{"compound": "TaIrO4", "space_group": "I41md", "method": "AM05", "computed smallest direct gap [eV]": 0.992}
{"compound": "BiLiSr", "space_group": "P-6m2", "method": "AM05", "computed smallest direct gap [eV]": 0.378}
{"compound": "BiZrLaO6", "space_group": "P312", "method": "DFT-LDA", "computed smallest direct gap [eV]": 1.976}
{"compound": "AgYSr2F8", "space_group": "I4/mmm", "method": "r²SCAN+D3(BJ)-ATM", "computed smallest direct gap [eV]": 3.870}
{"compound": "CsSiS3", "space_group": "P-1", "system": "uniaxially strained by -1.5% along [100]", "method": "r²SCAN0", "computed smallest direct gap [eV]": 4.349}
{"compound": "YSc2InN4", "space_group": "I4/mmm", "system": "+2% uniaxial strain along [110]", "method": "evGW0@r²SCAN", "computed smallest direct gap [eV]": 1.710}
{"compound": "CdAt2", "space_group": "R-3m", "system": "at 0.5 GPa", "method": "r²SCAN+D3(BJ)", "computed smallest direct gap [eV]": 1.986}
{"compound": "Zr3GeO8", "space_group": "I-42m", "system": "-1% biaxial strain parallel to (110)", "method": "r²SCAN+D3(BJ)-ATM", "computed smallest direct gap [eV]": 4.734}
{"compound": "KLiSSe4", "space_group": "I-4", "method": "MS-B86bl", "computed smallest direct gap [eV]": 1.413}
{"compound": "chalcopyrite ZnSiN2", "system": "+1% biaxial strain parallel to (110)", "method": "GAM", "computed smallest direct gap [eV]": 3.714}
{"compound": "ordered ZnS0.8Te0.2", "space_group": "R3m", "method": "HSE06 hybrid DFT", "computed smallest direct gap [eV]": 1.187}
{"compound": "LuScGe2O7", "space_group": "C2", "system": "on the lattice of LaScGe2O7", "method": "HSE06 hybrid DFT", "computed smallest direct gap [eV]": 5.490}
{"compound": "K3SbSe3", "space_group": "R3m", "method": "HISS", "computed smallest direct gap [eV]": 3.187}
{"compound": "Ga2CuLiSe4", "space_group": "I-42m", "system": "uniaxially strained by +0.5% along [100]", "method": "HSE06 hybrid DFT", "computed smallest direct gap [eV]": 1.585, "energy relative to the unstrained cell [meV/atom]": 0.077, "uniaxial stress, positive in tension [GPa]": 0.216}
{"compound": "LiInSnTe3Se", "space_group": "P1", "method": "WC", "computed smallest direct gap [eV]": 0.828}
{"compound": "PtAgNaCl6", "space_group": "P312", "method": "HSE06 hybrid DFT", "computed smallest direct gap [eV]": 2.651}
{"compound": "MoSnO4", "space_group": "P213", "system": "+1.5% biaxial strain in the (001) plane", "method": "DFT-LDA", "computed smallest direct gap [eV]": 3.010}
{"compound": "Na2ThAs2", "space_group": "P-3m1", "system": "-1.2% biaxial strain in the (11-20) plane", "method": "HSE06 hybrid DFT", "computed smallest direct gap [eV]": 2.106, "energy relative to the unstrained cell [meV/atom]": 2.222, "mean in-plane stress, positive in tension [GPa]": -1.147}
{"compound": "β′-MoO3", "space_group": "P21/c", "system": "-2% biaxial strain parallel to (001)", "experiment": "MoO3 (orthorhombic alpha-MoO3, Pnma): smallest direct gap = 3.2 eV (nanostructure, diffuse reflectance spectroscopy)", "method": "HSE06 hybrid DFT", "computed smallest direct gap [eV]": 2.707}
{"compound": "Ba2NF", "space_group": "R-3m", "method": "HSE06 hybrid DFT", "computed smallest direct gap [eV]": 1.910}
{"compound": "Mg4As2O", "space_group": "I4/mmm", "method": "HSE06 hybrid DFT", "computed smallest direct gap [eV]": 2.216}
{"compound": "AgNa3I3Br", "space_group": "Pm-3m", "method": "r²SCAN0", "computed smallest direct gap [eV]": 4.172}
{"compound": "AsS2", "space_group": "C2/m", "method": "MGGAC", "computed smallest direct gap [eV]": 2.016}
{"compound": "TaAlBa2O6", "space_group": "Pmmm", "system": "using the Pb2AlTaO6 cell parameters", "method": "HISS", "computed smallest direct gap [eV]": 3.361}